Simulation summary

PBEsol run on AgLi₂Sb [Fm-3m] (remark: doubtful: differences from other cells or methods may come from unequal k-meshes, smearings or other settings; without LO-TO splitting) finished: top zone-centre optical mode = 328 cm^-1
TPSS run on GeSi₃C₃Sn [Pm], under uniaxial strain of -0.75% in the [001] direction finished: density of states N(E) averaged over approximately E_F ± 0.4 eV = 0.077 states/eV per atom
PET-MAD-S 1.6 (machine-learned potential) run on NbGa3 [I4/mmm] finished: volume = 16 Å^3/atom [observed: volume = 15.65 Å³/atom (293 K, diffraction)]
PBEsol run on NbTa₂K₃O₉ [P4/mmm] finished: volume = 13 Å^3/atom